DFT results

CdSbAs in P3m1 by rev-vdW-DF2 => volume 26.1 Å³/atom
LaInS2 in R-3m, rhombohedral by PBEsol => bulk modulus 44 GPa
Cr2In in I4/mmm by PBEsol => lowest optical phonon at the zone centre (negative if imaginary) 164.3 cm⁻¹
black phosphorus in Cmce, orthorhombic, ε_[100] = -2.25%, uniaxial by r2SCAN+D3(BJ) => lattice constant a 3.221 Å, lattice constant b 10.64 Å, lattice constant c 4.508 Å, density 2.663 g/cm³, mean distance to the nearest neighbour 2.189 Å, shortest distance from P to its first shell of neighbours 2.189 Å [expt.: P (orthorhombic black phosphorus (A17), Cmce): a = 3.313, b = 10.473, c = 4.374 Å (neutron powder diffraction, on the paper's own axes); unstrained P (black, orthorhombic, Cmce): density = 2.69 g/cm³ (295 K)]
MgGa2Te3Se in P1, triclinic by PBEsol => formation energy -0.51 eV/atom
TaPt in Pmma, +1% uniaxial strain along [001] by MACE-MPA-0 (machine-learned potential) => lowest optical phonon at the zone centre (negative if imaginary) 34.81 cm⁻¹
L21 TiCo2Al, (001)-plane biaxial strain: +1.2% by SevenNet-0 (machine-learned potential) => energy relative to the unstrained cell 1.280 meV/atom, mean in-plane stress, positive in tension 1.428 GPa
aluminium oxide (Al2O3) in R3m, rhombohedral, (10-10) biaxial strain, ε_∥ = +2.4%, ε_⊥ = 0 by rMS-RPBEl => calculated band gap 4.10 eV [expt.: unstrained Al2O3 (α (sapphire), R-3c): band gap = 8.8 eV]
ZrPtIn in P6_3/mmc, hexagonal by PET-OMAD-S (machine-learned potential) => lowest optical phonon at the zone centre (negative if imaginary) 44.76 cm⁻¹
skippenite (Bi2Se2Te) in R-3m, -0.75% biaxial strain in the (0001) plane by GFN1-xTB (tight binding) => energy relative to the unstrained cell 0.594 meV/atom, mean in-plane stress, positive in tension -0.478 GPa
CdHg3Se3Te in Cm, monoclinic by r²SCAN => formation energy -0.33 eV/atom
TaSnSe2 in P-6m2, hexagonal by HSE06 => volume 23.3 Å³/atom